| compound | space group | system | experimental value | functional | volume per atom [Å³ per atom] |
|---|---|---|---|---|---|
| Ag1 Cl5 Na4 | R3̄m | - | - | SevenNet-l3i5 (machine-learned potential) | 23 |
| Mg3 Sc1 | P6₃/mmc | - | - | HSE06 | 23 |
| 2H-MoTe₂ | - | -3% equibiaxial strain in (0001) | unstrained MoTe2 (P63/mmc): volume 24.96 Å³/atom (diffraction) | BEEF-vdW | 26 |
| LuSc3In2N6 | P3m1 | - | - | PET-OMat-S (machine-learned potential) | 12 |
| Mn3 N1 | P6̄m2 | - | - | LDA | 9 |
| C2 Cu1 V4 Zn1 | P6̄m2 | - | - | r²SCAN | 12 |
| Pt7Ni2 | P-31m | at 7.5 GPa | - | GGA-PBEsol | 14 |
| Sc₂AlC MAX phase | - | - | - | r²SCAN | 18 |
| orthorhombic ZnAs | - | P = 4 GPa | ZnAs (Pbca) at ambient pressure: volume 19.46 Å³/atom (100 K, diffraction) | PET-OMat-S (machine-learned potential) | 19 |
| B2 C1 La1 Ni2 | I4/mmm | - | - | HSE06 | 12 |
| In4AlN2Sb3 | R3m | - | - | MS1 | 25 |
| rock salt TlBr | - | - | TlBr (Pm-3m): volume 31.52 Å³/atom (diffraction) | HSE06 | 39 |
| Cu1 In1 Te2 | R3m | - | Cu1 In1 Te2 (I-42d): volume 29.33 Å³/atom (diffraction) | PBEsol+D3(BJ) | 28 |
| ZnTa3B8 | P6/mmm | - | - | HISS+SOC | 9 |
| Ag1 Li1 Ru1 Sc3 | I4/mmm | - | - | r2SCAN+rVV10 | 19 |
| Al3 Bi2 P1 | P3m1 | - | - | LDA | 27 |